Simulation summary

With LDA, we obtain for AlIn3N4 (Cm) (-2.25% biaxial strain in the (010) plane) a volume of 13.5 Å³/atom.

With GFN1-xTB (tight binding), we obtain for Sn3Ge3Si2 (Pmm2) (+1% uniaxial strain along [010]) a volume of 26.8 Å³/atom.

With PET-OMat-S (machine-learned potential), we obtain for Pt₄Pd₂GeSi₂ (Immm) (uniaxially strained by +1.5% along [010]) a volume of 16.2 Å³/atom.

With PW91, we obtain for osbornite (titanium(III) nitride) (uniaxially strained by +2% along [001]) a volume of 9.7 Å³/atom. Experimentally, unstrained TiN (Fm-3m) has a volume of 9.49 Å³/atom (diffraction).

With LDA, we obtain for cubic lead(II) zirconate a volume of 13.9 Å³/atom. As measured, PbZrO3 (Pbam) has a volume of 14.27 Å³/atom (100 K, diffraction).

With PBE, we obtain for Pb2NbSnO6 (P4/mmm) a volume of 14.1 Å³/atom.

With TPSS, we obtain for CoPdPt₂Ni₄ (Pmmm) a volume of 12.4 Å³/atom.

Calculations on AsSbSeTe₂ (Imm2) with r²SCAN yield a volume of 28.5 Å³/atom.

With PBEsol, we obtain for Ba₂Ni₅Ge₄ (C2/m) a volume of 18.6 Å³/atom.

With PBEsol, we obtain for V₃Si₄As₂ (C222) a volume of 13.2 Å³/atom.

Calculations on ZnGeO3 (Cm) with SevenNet-l3i5 (machine-learned potential) yield a volume of 11.5 Å³/atom.

With PBEsol, we obtain for Ba₃SrTa₂O₉ (P6₃/mmc) ((101̄0) in-plane biaxial strain of -0.8%) a volume of 16.2 Å³/atom. As measured, unstrained Ba3SrTa2O9 (P63/mmc) has a volume of 16.34 Å³/atom (diffraction).

Calculations on 10H-carborundum (P3m1) with PET-MAD-S 1.6 (machine-learned potential) yield a volume of 10.4 Å³/atom. When it is measured, the volume is 10.34 Å³/atom (diffraction).

With PET-OMat-S (machine-learned potential), we obtain for Mn6AgAlC2 (P4/mmm) a volume of 11.6 Å³/atom.

Calculations on Li₂CdSiSe₄ (I4̄) ((001) in-plane biaxial strain of -1.2%) with PBEsol yield a volume of 23.8 Å³/atom.

With PBEsol, we obtain for hcp metallic silver ((101̄0) in-plane biaxial strain of +1.2%) a volume of 16.9 Å³/atom. As measured, unstrained Ag (P63/mmc) has a volume of 17.81 Å³/atom (diffraction).

Calculations on NaLi₃H₈N₄ (C2) (at a pressure of 1.5 GPa) with PBEsol yield a volume of 8.2 Å³/atom.

Calculations on ordered ZnSe₀.₅S₀.₅ (P4̄m2) with Stillinger-Weber (force field) yield a volume of 21.5 Å³/atom.

With PBEsol, we obtain for face-centered cubic platinum ((001) in-plane biaxial strain of -0.8%) a volume of 15.0 Å³/atom. In experiments on unstrained Pt (Fm-3m), the volume is 15.08 Å³/atom (diffraction).

Calculations on Ni (nickel) (Fd3̄m) with EAM (force field) yield a volume of 11.6 Å³/atom. Experimentally, Ni (Fm-3m) has a volume of 10.94 Å³/atom (diffraction).

With vdW-DF-cx, we obtain for Cs₃NbO₈ (I4̄2m) a volume of 18.5 Å³/atom.

With PBEsol, we obtain for Hf₂Ta₃C₅ (R3̄m) ((0001) in-plane biaxial strain of -2%) a volume of 11.1 Å³/atom.

Calculations on CoNiO₂ (R3̄m) ((112̄0) in-plane biaxial strain of -1.2%) with rigid-ion Morse (force field) yield a volume of 9.2 Å³/atom.

Calculations on PtCuAl₂ (P2/m) with PBEsol yield a volume of 13.9 Å³/atom.

Calculations on Ag₃Cu₂NiSn₂ (Amm2) ((010) in-plane biaxial strain of -2.25%) with PBEsol yield a volume of 15.7 Å³/atom.

With PBE, we obtain for ordered W₀.₃₇₅Mo₀.₆₂₅N (Cm) ((001) in-plane biaxial strain of +2%) a volume of 10.5 Å³/atom.

With optB88-vdW, we obtain for ReSSe (P6₃mc) a volume of 19.2 Å³/atom.

With r²SCAN+D3(BJ), we obtain for ordered Sc₀.₅In₀.₅N (Pmn2₁) (uniaxially strained by +0.8% along [001]) a volume of 14.9 Å³/atom.

With PBEsol, we obtain for ordered Ta₀.₅Nb₀.₅C (R3̄m) (uniaxially strained by +1.5% along [0001]) a volume of 11.1 Å³/atom.

Calculations on K₆Co₂O₅ (P4₂/mnm) with PBE+U yield a volume of 20.4 Å³/atom. Measurements on it find a volume of 19.91 Å³/atom (293 K, diffraction).

Calculations on NbW₆ (Fmmm) (uniaxially strained by -0.5% along [001]) with GFN1-xTB (tight binding) yield a volume of 16.9 Å³/atom.

With PBE, we obtain for InGaSeTe (C2) a volume of 30.3 Å³/atom.